Task: estimate the an optimally tuned hybrid result for P4O6 (I-43m).
Answer: computed band gap E$_g$ 7.35 eV

Task: estimate the r²SCAN+rVV10 result for tetragonal Hg$_3$ZnS$_4$ (I$\bar{4}$2m).
Answer: density 6.93 g/cm^3, energy above the convex hull of competing phases 37 meV per atom and atomisation energy per atom 2.41 eV per atom

Q: What does the study of a defect in HSE06 (with r²SCAN's lattice and size correction) give for interstitial Ag in monoclinic zirconium(IV) oxide (P2$_1$/c)?
A: The HSE06 donor ionization energy is 0.62 eV, the E$_A$ − E$_{VBM}$ of the defect (HSE06) is 4.64 eV and the HSE06 ionization energy of the deepest defect level, measured from the nearer band edge is 1.57 eV.

Q: What does r²SCAN+rVV10 give for interstitial C in luzonite-type In$_3$GaAs$_4$ (P$\bar{4}$3m)?
A: The E$_{bind}$ (single C interstitial) is -4.70 eV, the ΔV$_{rel}$(C_i) is 22.8 Å^3 and the change in total magnetic moment of the cell on adding one C atom is 1.93 μ_B.

Q: What does r²SCAN+U give for a neutral vacant O site in inverse spinel nickel gallium oxide (Imma)?
A: The change in net spin moment caused by a single vacancy is 0.00 μ_B.

Q: What does DFT-r2SCAN give for interstitial Al in cubic trizinc dinitride (Ia$\bar{3}$) (remark: with one Zn atom pushed out of its site, may include the filling of a band, with the framework broken)?
A: The E$_{bind}$ (single Al interstitial) is -1.86 eV.

Task: estimate the r²SCAN+rVV10 result for α-Al2O3 (R-3c).
Answer: bulk modulus K 260 GPa
As measured, Al2O3 (R-3c) has a bulk modulus of 253 GPa (corundum, adiabatic).

Q: What does DFT (LDA) give for the (110) face of orthorhombic Ba$_3$Ge$_5$ (Cmcm)?
A: The electron work function is 3.00 eV.

Task: estimate the DFT-HSE06 result for Th2S3-type dititanium trioxide.
Answer: computed band gap E$_g$ 0.88 eV
Experiment gives Ti2O3 (α, R-3c) a band gap of 0.1 eV (approximate value).

Task: estimate the DFT-r2SCAN result for the (001) face of tetragonal Sr$_2$Nb$_5$O$_9$ (P4/mmm) (remark: on the Sr side of (001), C next to Nb and Sr, H to Nb).
Answer: r2SCAN dissociative adsorption energy of CH$_4$ (adjacent fragments) -1.45 eV

Task: estimate the DFT-r2SCAN result for tetragonal Ba$_3$V$_2$O$_7$ (I4/mmm) (remark: the magnetic order is undecided).
Answer: total magnetic moment per atom 0.17 Bohr magnetons per atom

Q: What does r²SCAN+rVV10 give for orthorhombic ScBC (Cmcm)?
A: The cell volume per atom is 10.7 Å^3/atom.

Task: estimate the DFT-r2SCAN result for KAg (R-3m).
Answer: total magnetic moment per atom 0.00 Bohr magnetons per atom

Q: What does DFT-r2SCAN give for monoclinic Hg$_2$TeO$_5$ (C2/c)?
A: The cell volume per atom is 13.4 Å^3/atom.
When Hg2TeO5 (Pna21) is measured, the volume is 13.42 Å³/atom (diffraction).

Task: estimate the DFT-r2SCAN result for tetragonal Nb$_8$Rh$_{23}$Bi (P4/mmm).
Answer: cell volume per atom 14.8 Å^3/atom

Task: estimate the DFT-r2SCAN result for the (131) face of monoclinic Sc$_5$TiN$_6$ (C2/m).
Answer: adsorption energy of intact NH$_3$ (r²SCAN) -0.67 eV

Task: estimate the r²SCANh result for cubic Sr$_2$AuSb (Fm$\bar{3}$m).
Answer: formation enthalpy -1.08 eV per atom

Task: estimate the r²SCAN+rVV10 result for monoclinic Ag$_2$Al$_2$Te$_3$S (C2).
Answer: formation enthalpy -0.50 eV per atom

Q: What does r²SCAN+rVV10 give for tetragonal Nb$_5$In$_2$ (I4/mmm)?
A: The cell volume per atom is 18.9 Å^3/atom.

Task: estimate the DFT-r2SCAN result for the (10$\bar{1}$7) face of rhombohedral Sc$_8$N$_5$ (R$\bar{3}$m).
Answer: electron work function 3.08 eV

Task: estimate the G0W0 with spin-orbit coupling result for BaCdS2 (Pnma).
Answer: computed band gap E$_g$ 3.17 eV

Task: estimate the the study of doping limits (r²SCAN, against HSE06's band edges) result for tetragonal NaInTe$_2$ (I$\bar{4}$2d).
Answer: n-type doping limit below the conduction band minimum 0.32 eV

Task: estimate the DFT-r2SCAN result for rhombohedral Zr$_4$O (R$\bar{3}$).
Answer: density 6.61 g/cm^3, energy above the convex hull of competing phases 0 meV per atom, atomisation energy per atom 6.33 eV per atom and density of states at the Fermi energy 0.34 per eV per atom

Q: What does DFT-r2SCAN give for the (210) face of orthorhombic La$_4$Ga$_6$O$_{15}$ (Ima2)?
A: The E$_{surf}$ is 1.25 J m-2.